Computed values

Calculations on WO2 (C2/c) with r²SCAN+U yield a largest atomic moment of 0.97 μB and a magnetisation of 0.59 T. With DFT-r2SCAN, we obtain for VGaNa4O4 (R-3m) a largest atomic moment of 1.58 μB, a magnetisation of 0.00 T, a size of the spin polarisation at Fermi level of 0.00 % and a lead of parallel spins over the best other order of -50 meV per magnetic atom. Calculations on FeCuO2 (Pna2_1) with r²SCAN+U yield a largest atomic moment of 3.66 μB, a magnetisation of 0.00 T and a lead of parallel spins over the best other order of -189 meV per magnetic atom. In the lab, FeCuO2 (delafossite, rhombohedral, R-3m) shows a saturation moment per atom of 1.25 μB (powder, in a saturating field, 8 K, pulsed-field magnetization). In the lab, FeCuO2 (R-3m) shows an ordered moment of 4.4 μB (for Fe, by neutron diffraction). With r²SCAN+U, we obtain for TcNiO3 (R-3) (remark: the magnetic order is undecided) a largest atomic moment of 1.64 μB, a magnetisation of 0.00 T and a lead of parallel spins over the best other order of -175 meV per magnetic atom. With r²SCAN+U, we obtain for MoLuO3 (Pnma) a largest atomic moment of 1.66 μB, a magnetisation of 0.00 T and a lead of parallel spins over the best other order of -52 meV per magnetic atom. With DFT-r2SCAN, we obtain for Sc2O (P4_2/mnm) a largest atomic moment of 0.09 μB, a magnetisation of 0.00 T, a size of the spin polarisation at Fermi level of 0.00 % and a lead of parallel spins over the best other order of -7 meV per magnetic atom. With r²SCAN+U, we obtain for Nb2NiO6 (P4_2/n) a largest atomic moment of 1.70 μB, a magnetisation of 0.00 T and a lead of parallel spins over the best other order of -4 meV per magnetic atom. With DFT-r2SCAN, we obtain for Al4Mn5CdAs4Se6 (Pm) a largest atomic moment of 4.25 μB, a magnetisation of 0.00 T and a lead of parallel spins over the best other order of -120 meV per magnetic atom. Calculations on CuAu-I-type PdMn with DFT-r2SCAN yield a largest atomic moment of 4.13 μB, a magnetisation of 0.00 T, a size of the spin polarisation at Fermi level of 0.00 % and a lead of parallel spins over the best other order of -160 meV per magnetic atom. When PdMn (CuAuI type, P4/mmm) is measured, the ordered moment is 4.4 μB (for Mn, 298 K, neutron diffraction). With DFT-r2SCAN, we obtain for CuNi2Co (P4/mmm) a largest atomic moment of 2.08 μB, a magnetisation of 0.87 T, a size of the spin polarisation at Fermi level of 61 % and a lead of parallel spins over the best other order of 54 meV per magnetic atom. With DFT-r2SCAN, we obtain for TaSr2O4 (I4/mmm) a largest atomic moment of 0.22 μB, a magnetisation of 0.00 T, a size of the spin polarisation at Fermi level of 0.00 % and a lead of parallel spins over the best other order of -16 meV per magnetic atom. With r²SCAN+U, we obtain for PdFeNaO4 (P2/m) a largest atomic moment of 4.03 μB, a magnetisation of 0.00 T and a lead of parallel spins over the best other order of -5 meV per magnetic atom.